{"formula": "trigonal Cl1 I2 Rb3", "sg": "P-3m1", "xc": "PBEsol", "calculated minimum direct energy gap [eV]": 3.753}
{"formula": "monoclinic Re1 S8 Sn2 Zr1", "sg": "C2/m", "xc": "TM", "DOS near EF (about ±0.4 eV) [states/eV per atom]": 0.494}
{"formula": "tetragonal O8 P1 V1 Y2", "sg": "I-4m2", "xc": "r2SCAN", "calculated energy band gap [eV]": 3.4}
{"formula": "monoclinic Ga3 N2 Sb1", "sg": "Cm", "xc": "PBEsol", "enthalpy of formation [eV atom⁻¹]": -0.1}
{"formula": "orthorhombic AlSbO4 (aluminum antimonate)", "sg": "Cmcm", "xc": "PBEsol", "mean atomic volume [Å^3/atom]": 12}
{"formula": "rhombohedral Ge1 Ir1", "sg": "R-3m", "xc": "PBEsol", "elastic-constant Debye temperature TD [K]": 191.7, "experimental value": "Ge1 Ir1 (Pnma): Debye temperature = 160 K (polycrystal, calorimetric, T^3 term of normal-state low-temperature heat capacity)"}
{"formula": "cubic H6 Ir1 Mg1 Na1", "sg": "F-43m", "xc": "r2SCAN", "lattice parameter a [Å]": 6.820, "D_calc [g cm⁻³]": 5.142, "mean nearest-neighbour (NN) spacing [Å]": 1.825}
{"formula": "hexagonal Ag1 P1 Y1", "sg": "P-6m2", "xc": "PBEsol", "c13 [GPa]": 53.04, "c33 [GPa]": 139.4, "c44 [GPa]": 57.97, "orientationally averaged unscreened plasma frequency [eV]": 4.000, "bare in-plane plasma frequency ωp,ab [eV]": 3.966, "c-axis unscreened plasma energy [eV]": 4.067}
{"formula": "Co2NiGe2", "sg": "R3m", "case": "+0.8% uniaxial strain along [11-20]", "xc": "r2SCAN", "mean atomic volume [Å^3/atom]": 12}
{"formula": "PdCoO2 delafossite", "case": "+1.5% strain along the [0001] axis, no transverse cell relaxation", "xc": "PBEsol", "electrical resistivity at 300 K [uOhm cm]": 5, "experimental value": "unstrained PdCoO2 (R-3m): resistivity = 3.65 μΩ cm (in the basal plane, 300 K, four top contacts)"}
{"formula": "cubic Ni1 Pd2 Sn1", "sg": "Fm-3m", "xc": "r2SCAN+SOC", "DOS near EF (about ±0.2 eV) [states/eV per atom]": 0.571}
{"formula": "tetragonal AlP (aluminum phosphide)", "sg": "P42/mnm", "case": "+1.5% isotropic strain within the (100) plane", "xc": "r2SCAN", "unit-cell edge length c [Å]": 3.951, "D_calc [g cm⁻³]": 2.217, "mean nearest-neighbour (NN) spacing [Å]": 2.371, "shortest Al–neighbor distance in the first coordination shell [Å]": 2.371, "longest Al–X distance (X = first-shell neighbor) [Å]": 2.400, "out-of-plane strain ε⊥ for the (100) orientation [%]": -1.639, "experimental value": "unstrained AlP (cubic, F-43m): density = 2.4 g/cm³ (300 K)"}
{"formula": "trigonal Fe7 Pd2", "sg": "P-31m", "case": "cell parameters taken from Co2Fe7", "xc": "LAK", "calculated energy band gap [eV]": 0.0}
{"formula": "triclinic As1 Mg2 P7", "sg": "P1", "case": "-1% isotropic strain within the (001) plane", "xc": "PBEsol", "calculated energy band gap [eV]": 0.2}
{"formula": "tetragonal Cd2 Se1 Te2 Zn1", "sg": "I-4m2", "case": "[001], [100] shear strain component = +2.4%", "xc": "Stillinger-Weber (force field)", "remark": "without LO-TO splitting", "highest optical phonon frequency at Γ [cm⁻¹]": 266}
{"formula": "orthorhombic FeB (iron monoboride)", "sg": "Cmcm", "xc": "WC", "net spin moment [μ_B/atom]": 0.7, "experimental value": "FeB (Pnma): saturation moment per atom = 0.549 μB (powder, magnetometry)"}
{"formula": "K2TlCl3", "sg": "Immm", "xc": "r2SCAN", "mean atomic volume [Å^3/atom]": 32}
{"formula": "hexagonal Al1 As1 C2 Zr4", "sg": "P-6m2", "xc": "HSE03", "calculated energy band gap [eV]": 0.0}
{"formula": "monoclinic Ge4 Mn3 Ti5", "sg": "C2/m", "xc": "PBEsol", "net spin moment [μ_B/atom]": 0.3}
{"formula": "Fe3Ag3O4", "sg": "R-3m", "case": "on the lattice of Ag3Au3O4", "xc": "r2SCAN", "net spin moment [μ_B/atom]": 1.1}
{"formula": "InGaAlAs3", "sg": "P3m1", "case": "-3% uniaxial strain along [0001]", "xc": "r2SCAN", "mean transverse strain ε_trans [%]": 0.680}
{"formula": "monoclinic Ir1 Sn1 Te4", "sg": "C2/m", "case": "under uniaxial strain of +4.5% in the [001] direction", "xc": "r2SCAN", "lowest q = 0 optical phonon frequency ν_opt (minus sign if imaginary) [cm⁻¹]": 59.20}
{"formula": "monoclinic As1 F4 K1", "sg": "C2", "case": "+0.75% isotropic strain within the (001) plane", "xc": "PET-MAD-S 1.6 (machine-learned potential)", "mean atomic volume [Å^3/atom]": 17}
{"formula": "tetragonal Li1 N1 Pd1 Sr2", "sg": "P4/mmm", "xc": "HSE06", "remark": "doubtful", "calculated minimum direct energy gap [eV]": 0.704}